We ran HSE on CoRuZrSc (space group F-43m, no. 216) (remark: doubtful: a missing or small moment may come from starting with too little spin, or none) and found that its elastic tensor component C44 is 82.44 GPa.
When lithium thioindate (LiInS2) (space group I4/mcm, no. 140) is calculated with TASK, the hole effective mass (harmonic mean over directions) is 0.765 m0.
When Ca2BaSeO6 (space group R-3, no. 148) ((0001) plane strained biaxially by +2%) is calculated with HSE (remark: without LO-TO splitting), the top zone-centre optical mode is 689 1/cm.
We ran r2SCAN+SOC on Y3Si2 (space group P4/mbm, no. 127) (at the lattice parameters of Sc3Si2) and found that its density of states N(E) averaged over approximately EF ± 0.2 eV is 0.729 states/eV per atom.
When K4ZnNiSe4 (space group C2/m) is calculated with RS-DDH, the computed energy band gap is 1.6 eV.
We ran PET-OMat-S (machine-learned potential) on MgLu2SiO6 (space group R-3) and found that its elastic tensor component C44 is 64.82 GPa, its ν (Hill average) is 0.257, its polycrystalline longitudinal elastic wave velocity vl is 5.565 km s⁻¹, its vt (polycrystal) is 3.184 km s⁻¹ and its Debye temperature ΘD from the average sound velocity is 482.8 K.
When ZrSiO4 (I41/amd) is measured, the volume is 10.86 Å³/atom (diffraction). We ran GGA-PBEsol on zirconium silicate (ZrSiO4) (space group F-43m, no. 216) and found that its cell volume per atom is 23 A^3/atom.
We ran r²SCAN on Sr2As2O2Te3 (space group C2/m) (remark: without LO-TO splitting) and found that its top zone-centre optical mode is 656 1/cm.
When Be3CdZn3Te7 (space group R3m) is calculated with GGA-PBEsol, the directionally averaged long-wavelength refractive index is 2.893.
When PbCaSe2 (space group P4/mmm, no. 123) (at the lattice parameters of SrPbSe2) is calculated with r²SCAN, the lowest zone-centre optic mode frequency (negative when imaginary) is 20.79 1/cm.
We ran LDA on TaLi7O6 (space group R3, no. 146) and found that its computed Eg^dir is 4.646 eV.
We ran HSE on Al3In3Sb2As4 (space group P3m1, no. 156) ((11-20) plane strained biaxially by -2%) and found that its computed Eg^dir is 0.913 eV, its strain energy per atom is 8.629 meV/atom and its mean in-plane stress σ∥ (positive = tensile) is -2.519 GPa.
We ran r²SCAN on Ta5NbCd3Ag (space group Amm2) and found that its cell volume per atom is 19 A^3/atom.
We ran mBJ on Hg3MgSSe2Te (space group Cm, no. 8) and found that its computed energy band gap is 0.9 eV.
We ran r²SCAN on Al3InP2As2 (space group P3m1, no. 156) and found that its computed energy band gap is 1.9 eV.
We ran r²SCAN on CaPdGa2Si (space group Imm2) and found that its total EPC strength λ is 0.346 and its mean free path of electrons at room temperature is 10.50 nm.